Simulation summary

Crystal, Symmetry, System, measured, Method, Remark, Result
palladium(II) selenide, P42/mbc, -, -, r2SCAN-L, -, formation energy -0.36 eV/atom
calcium magnesium silicide, Pnma, -, "a = 7.441, b = 4.41, c = 8.292 Å (100 K, diffraction, on the paper's own axes)", PBE0, -, lattice constant a 7.463 Å; lattice constant b 4.426 Å; lattice constant c 8.274 Å
scandium(III) chloride, R-3, -, -, revTPSS, it relaxed far from the starting structure, calculated band gap 4.14 eV
orthorhombic nickel monosilicide, Pnma, -, volume = 12.09 Å³/atom (diffraction), "PET-OMATPES (a learned potential that was trained on r2SCAN), at its own relaxed structure and not DFT's", -, volume 11.9 Å³/atom
cubic Laves phase TmPt2, -, -, volume = 17.97 Å³/atom (diffraction), optB86b-vdW, -, volume 18.2 Å³/atom
Ce3Ga3Ge2O10S3, P-62c, -, -, rVV10, -, spin moment of Ce 0.91 μB
calcium iodide, P-3m1, -, "a = 4.48, c = 6.96 Å (diffraction)", RPBE, -, lattice constant a 4.658 Å; lattice constant c 8.647 Å
AgVO2(IO3)2, Pccn, on the r2SCAN structure, -, PBE0, -, calculated band gap 3.48 eV
MnP-type cobalt monophosphide, -, -, formation enthalpy = -35 kcal/mol (298 K), HSE06, -, formation energy -0.36 eV/atom
cubic Laves phase LuAl2, Fd-3m, -, a = 7.743 Å (X-ray diffraction), MS2, -, lattice constant a 7.688 Å
dicalcium magnesium disilicate, P-421m, on the r2SCAN structure, "bulk modulus = 93.5 GPa (powder, synchrotron X-ray diffraction)", "AFQMC, under hydrostatic pressure", "in a supercell of 24 atoms, carried to the infinite crystal by the RPA", bulk modulus 92 GPa
aluminum nitride, F-43m, -, a = 4.38 Å (zincblende), r2SCAN-L, -, lattice constant a 4.366 Å
arsenic(III) iodide, R-3, -, a = 7.18 Å (hR8), PBEsol, it relaxed far from the starting structure, lattice constant a 7.082 Å; lattice constant c 20.211 Å
defect chalcopyrite cadmium indium telluride, -, on the r2SCAN+rVV10 structure, smallest direct gap = 1.25 eV, HISS, -, calculated least direct gap 1.95 eV
wurtzite indium(III) nitride, P63mc, -, band gap = 0.7 eV (approximate), PBE0, -, calculated least direct gap 1.30 eV
ThRh3, Pm-3m, -, formation enthalpy = -241 kJ/mol (high-temperature direct synthesis calorimetry), revTPSS, -, formation energy -0.66 eV/atom